DFT results

## cubic MgPtAl (F4̄3m, No. 216)
r²SCAN results
volume: 18.5 Å³ per atom

## rhombohedral BiAlO₃ (R3c, No. 161)
vdW-DF-cx results
volume: 11.0 Å³ per atom

## Lu2RuCF2 (Immm)
r²SCAN results
volume: 14.1 Å³ per atom

## trigonal TmPtOS₂Cl (P3̄m1, No. 164)
vdW-DF-cx results
volume: 17.9 Å³ per atom

## monoclinic Be(N₃)Cl (C2/m, No. 12)
r²SCAN+rVV10 results
volume: 15.6 Å³ per atom

## monoclinic LiBF₄ (P2₁, No. 4)
r²SCAN results
volume: 10.4 Å³ per atom
observed: LiBF4 (P3121): volume = 12.67 Å³/atom (200 K, diffraction)

## Ca3Th5P4 (R-3m)
r²SCAN results
volume: 31.5 Å³ per atom

## LiBe2B2 (I41/amd)
PBEsol results
volume: 9.1 Å³ per atom